First-principles data

formula & space group & case & functional & remark & magnetic moment [μB/atom] & observed \\
\hline
Ga2CuRh4Cr & P4/mmm & at a pressure of 5 GPa & HSE06 & - & 0.00 & - \\
MnIrCoGe & F-43m & at 6 GPa & PBEsol+SOC & - & 1.24 & - \\
Sn4Mn & Fmmm & - & HSE12s & - & 0.00 & - \\
V2HfS4Se2 & P-3m1 & - & rVV10 & - & 0.23 & - \\
PbCoFeTa & F-43m & - & PBEsol+SOC & - & 0.50 & - \\
Zn6CuMn & P4/mmm & - & WC & - & 0.38 & - \\
Au5Co & Cmmm & - & vdW-DF2 & not the ground state & 0.31 & - \\
CrCs2F5 & P4/mmm & - & r2SCAN & - & 0.00 & - \\
Ga2CoSe4 & I-42m & with the lattice vectors of MnGa2Se4 & r2SCAN & - & 0.00 & - \\
GaNi2Mn & P4/mmm & with the lattice vectors of MnIr2Ga & PBEsol & - & 1.15 & unstrained GaNi2Mn (Fm-3m): saturation moment per atom = 1.05 μB \\
ZnMnSr2O2Te2 & Cm & - & LDA+U & - & 0.00 & - \\
VCsSe2 & C2/c & - & v2-sregTM & - & 0.23 & - \\
HgMn3STe3 & Amm2 & - & HSE06 & not the ground state & 1.88 & - \\
D03 GaFe3 & - & - & TM & - & 1.68 & - \\
TiRhAl2 & I4/mmm & at 4.5 GPa & r2SCAN & - & 0.33 & - \\
L10 FeNi & - & uniaxial [100] strain of +3% & r2SCAN+SOC & - & 1.79 & unstrained FeNi (alloy, Fm-3m): saturation moment per atom = 1.64 μB (magnetic induction) \\
LiFeSn2O6 & R3 & - & mBJ & not the ground state & 0.50 & - \\
Co2RuScC & P4/mmm & +2% equibiaxial strain in (001), other strain components zero & TASK & - & 0.34 & - \\
CuTbP2 & I-4m2 & - & PBEsol+SOC & - & 1.42 & - \\
MgCo & Pm-3m & - & LAK & - & 0.86 & - \\
FeLa2MgS6 & R-3 & - & HSE06 & - & 0.06 & - \\
Fe2Co3Ge & P-3m1 & -3% uniaxial strain along [0001], other dimensions held & rev-vdW-DF2 & - & 1.62 & - \\
Mn2GeSe4 & Cmmm & - & HSE06 & not the ground state & 0.00 & - \\
Sr2MnPbTe4 & P2/m & - & r2SCAN & - & 0.62 & - \\